First-principles data

| Compound | Space group | System | Theory | Bulk modulus [GPa] | observed |
|---|---|---|---|---|---|
| AuCu3-type YIn3 | Pm-3m | - | PET-MAD-S 1.6 (machine-learned potential) | 53 | - |
| Li6BiSb | Pmmn | 2/2 SL | PBEsol | 32 | - |
| alpha-lanthanum | - | - | PBEsol | 27 | bulk modulus 28.4 GPa (polycrystal, 300 K) |
| CuAu-ordered GaP0.5As0.5 | P-4m2 | under biaxial strain of -1% in the (001) plane | PBEsol | 81 | - |
| ZrW2 | Fd-3m | - | PBEsol | 228 | - |
| Nb2WCN2 | P3m1 | - | PBEsol | 353 | - |
| AuCu3-type LaBi3 | - | - | PBEsol | 59 | - |
| diamond (carbon) | - | - | rev-vdW-DF2 | 434 | bulk modulus 444.8 GPa (diamond, Brillouin scattering) |
| Y3AgIr2 | P-3m1 | - | LDA | 129 | - |
| rock-salt MgS | Fm-3m | at 15 GPa | PBEsol | 136 | MgS (Fm-3m) at ambient pressure: bulk modulus 78.9 GPa |
| periclase (magnesia) | - | - | PBEsol | 161 | bulk modulus 167 GPa (300 K) |
| YPd2Si2 | I4/mmm | - | PBEsol | 145 | - |
| MgBe7 | P-6m2 | - | PBE | 99 | - |
| BeZnTe2 | P-4m2 | - | PBEsol | 55 | - |
| wurtzite cadmium telluride | - | - | PET-OMAD-S (machine-learned potential) | 40 | CdTe (F-43m): bulk modulus 42.1 GPa |
| ordered Na0.25Li0.75H | Pm-3m | - | PET-OMAD-S (machine-learned potential) | 39 | - |